Computed values

## YRhC in P4$_2$/mmc
HSE results
lowest optical phonon at the zone centre (negative if imaginary): 85.11 cm⁻¹

## SbBiTe$_3$ in C2/m
r2SCAN+D3(BJ) results
mean distance from the Bi site to its 5 nearest neighbours: 3.129 Å

## LaNi$_2$TaO$_6$ in R3
r²SCAN results
elastic Debye temperature: 415.8 K

## CrSI in Pmmn
PBEsol+DMFT results
largest lasting moment of a d shell in the paramagnet: 3.159 μB
largest instantaneous moment of a d shell: 3.364 μB

## SrNi$_2$Ga$_2$ in P4/nmm
GGA-PBEsol results
lowest optical phonon at the zone centre (negative if imaginary): 56.35 cm⁻¹

## SrCaP$_4$ in C2
HSE12 results
remark: doubtful: the k-mesh, or the interpolation on it, may be too coarse
density of states within about 0.2 eV of the Fermi level: 0.145 states/eV per atom

## YbMn$_2$Ga$_2$ in I4/mmm
GGA-PBEsol results
remark: not the ground state; 4f moments left out
density of states within about 0.2 eV of the Fermi level: 0.848 states/eV per atom
spin polarisation near the Fermi level: -47.13 %
largest spin moment on one atom: 2.616 μB

## pyrochlore Lu$_2$Pt$_2$O$_7$, (111) biaxial strain, ε = -3.6%
r²SCAN results
mean electron effective mass: 1.15 electron masses

## C$_2$H$_8$IN in C2/m, at a pressure of 4.5 GPa
rVV10 results
calculated band gap: 4.35 eV

## chalcopyrite magnesium germanium diphosphide, (001) biaxial strain, ε = +1%
GGA-PBEsol results
onset of strong absorption (10 per μm): 2.113 eV
reflectance at 589 nm: 40.54 %
refractive index at 589 nm: 4.461
extinction coefficient at 589 nm: 0.434
refractive index at 193 nm: 1.457
extinction coefficient at 193 nm: 2.564

## C$_{54}$H$_{58}$Sn$_2$ in P$\bar{1}$
rVV10 results
formation energy: -0.08 eV per atom

## Na$_2$UO$_4$ (sodium monouranate) in Pbam, +3% [010]/[100] shear strain
r²SCAN results
lowest optical phonon at the zone centre (negative if imaginary): 57.78 cm⁻¹
mean electronic relative permittivity: 3.579
long-wavelength refractive index (mean over directions): 1.892

## ZnSe (zinc monoselenide) in R3m, (0001) biaxial strain, ε = +1%
HSE results
volume: 23.5 Å³ per atom
observed: unstrained ZnSe (F-43m): volume 22.55 Å³/atom (diffraction)

## Sc$_2$AgGa$_2$ in P4/mbm
BEEF-vdW results
formation energy: -0.48 eV per atom

## InHf5N4 in C2/m
GGA-PBEsol results
density of states within about 0.2 eV of the Fermi level: 0.576 states/eV per atom

## Pd4Cd5 in C2/m
PET-MAD-S 1.6 (machine-learned potential) results
formation energy: -0.37 eV per atom

## Ca$_2$V$_2$O$_6$F in P1
r²SCAN results
largest spin moment on one atom: 0.930 μB

## Cs$_2$Na$_2$HfS$_4$ in C222
AM05 results
formation energy: -1.43 eV per atom

## Pd$_4$CuNiIn$_6$ in I4/mmm
MS-PBEl results
density of states within about 0.4 eV of the Fermi level: 0.296 states/eV per atom

## Ti$_5$Ir in C2/m
rev-vdW-DF2 results
density of states within about 0.2 eV of the Fermi level: 1.467 states/eV per atom

## Sn$_2$Ge$_3$ in R3m
PET-OMat-S (machine-learned potential) results
bulk modulus: 46 GPa

## Zr2NiGa3 in R-3m, on the lattice of Zr2AuGa3
r²SCAN results
density of states within about 0.2 eV of the Fermi level: 0.835 states/eV per atom

## FeCo2Pd in P3m1
GGA-PBEsol results
volume: 11.9 Å³ per atom

## La$_3$RuGa$_2$Zn$_3$ in P$\bar{6}$2m
GGA-PBEsol results
density of states within about 0.2 eV of the Fermi level: 0.870 states/eV per atom
shear modulus (Hill average): 29.73 GPa
Young's modulus (Hill average): 77.09 GPa
elastic constant C11: 81.80 GPa
elastic constant C12: 44.36 GPa
elastic constant C13: 51.98 GPa